{"formula": "β-CdP2", "xc": "r²SCAN", "electron density of states mass [m_e]": 1.4, "effective density of conduction states at 300 K [per cm³]": 4.1e+19, "distance to the next conduction band [eV]": 0.00, "hole mass [m_e]": 0.95, "hole density of states mass [m_e]": 2.6, "effective density of valence states at 300 K [per cm³]": 1e+20}
{"formula": "BaFe2S3", "sg": "Pm", "xc": "r²SCAN", "bulk modulus [GPa]": 40}
{"formula": "AgAuZn3", "sg": "Pnma", "xc": "r²SCAN", "width of hyperbolic range [eV]": 0.00, "mean interband ε2 from 800 to 2500 nm": 56}
{"formula": "ScAuAs2", "sg": "P4/nmm", "xc": "r²SCAN", "field gradient Vzz (Sc) [×10²¹ V/m²]": 1.51, "field gradient's asymmetry (Sc)": 0.00, "quadrupole coupling size (Sc) [MHz]": 8.05, "highest NQR line (Sc) [MHz]": 1.73}
{"formula": "K2NaCeF8", "sg": "I-4m2", "xc": "r²SCAN", "nearest neighbours (Ce–F) [Å]": 2.27, "nearest neighbours (Na–F) [Å]": 2.51, "nearest neighbours (K–F) [Å]": 2.63}
{"formula": "Sc6AgC3", "sg": "P21/m", "xc": "r²SCAN", "electrons per atom (filled shells, Sc 3d)": 1.7, "band centre from the Fermi level (filled shells, Sc 3d) [eV]": -2.02, "electrons per atom (filled shells, Ag 4d)": 9.7, "band centre from the Fermi level (filled shells, Ag 4d) [eV]": -5.29, "electrons per atom (filled shells, C 2p)": 3.6, "band centre from the Fermi level (filled shells, C 2p) [eV]": -2.38}
{"formula": "Ti3VC3", "sg": "Cmcm", "xc": "r²SCAN", "remark": "metallic, and in good metals electrons carry most of the heat", "bulk over shear modulus": 1.48, "longitudinal sound speed [km/s]": 9.11, "transverse sound speed [km/s]": 5.43, "mean sound speed [km/s]": 6.01, "Debye temperature [K]": 801, "minimum lattice thermal conductivity [W/(m K)]": 2.2}
{"formula": "SrRh3Si2", "sg": "Imma", "xc": "r²SCAN", "energy of formation [eV per atom]": -0.95}
{"formula": "Mg5Ag2", "sg": "Ibam", "xc": "r²SCAN", "shear modulus [GPa]": 15.2, "Young's modulus [GPa]": 41.6, "Poisson ratio": 0.37, "density [g/cm³]": 3.95, "hydrostatic bulk modulus [GPa]": 52.8, "universal anisotropy index": 6.0}
{"formula": "TlNi2S2", "sg": "I4/mmm", "xc": "r²SCAN", "volume [Å³ per atom]": 18.4, "experiment": "volume 18.36 Å³/atom (diffraction)"}
{"formula": "Ge5Te6", "sg": "C2/m", "xc": "r2SCAN+rVV10", "elastic constant (C44) [GPa]": 20.8, "elastic constant (C55) [GPa]": 23.3, "elastic constant (C66) [GPa]": 17.5, "elastic constant (C15) [GPa]": -10.5, "elastic constant (C25) [GPa]": 1.8, "elastic constant (C35) [GPa]": -5.5}
{"formula": "Sc4MgPd5", "sg": "P4/mmm", "xc": "r²SCAN", "electrons per atom (filled shells, Sc 3d)": 1.7, "band centre from the Fermi level (filled shells, Sc 3d) [eV]": -2.48, "electrons per atom (filled shells, Pd 4d)": 9.4, "band centre from the Fermi level (filled shells, Pd 4d) [eV]": -3.62}
{"formula": "Cs2TeSe4", "sg": "C2/m", "xc": "r2SCAN+rVV10", "distance to the next valence band [eV]": 0.27}
{"formula": "Y6Ge2AsTe3", "sg": "C2/m", "xc": "r2SCAN+rVV10", "elastic constant (C11) [GPa]": 155, "elastic constant (C12) [GPa]": 23.0, "elastic constant (C13) [GPa]": 29.2, "elastic constant (C22) [GPa]": 131, "elastic constant (C23) [GPa]": 58.1, "elastic constant (C33) [GPa]": 122}
{"formula": "Sr2InTiS5", "sg": "Cmc21", "xc": "r2SCAN shifted to the HSE06 gap", "refractive index at 589 nm (along a)": 2.46, "refractive index at 589 nm (along b)": 2.36, "refractive index at 589 nm (along c)": 2.34}
{"formula": "Na3Eu3GaSb4", "sg": "P63mc", "xc": "r2SCAN+rVV10", "net moment [μB per atom]": 1.91}